Simulation summary

r²SCAN predicts that Cr2SeO5 (C2/m, no. 12) has a largest spin moment on one atom of 3.660 μB.
SevenNet-0 (machine-learned potential) predicts that beta-Si3N4 has a volume of 10.6 Å³/atom. Measurements on it find a volume of 10.39 Å³/atom (150 K, diffraction).
WC gives Fe2LaSrO6 (P4/mmm, no. 123) (spin-polarized, FM) a density of states within about 0.2 eV of the Fermi level of 0.305 states/eV per atom, a spin polarisation near the Fermi level of -46.37 % and a largest spin moment on one atom of 2.529 μB.
GGA-PBEsol predicts that HfZrTi2Se8 (C222) (-2.25% biaxial strain in the (010) plane) has an energy relative to the unstrained cell of 17.72 meV/atom and a mean in-plane stress, positive in tension of -5.521 GPa.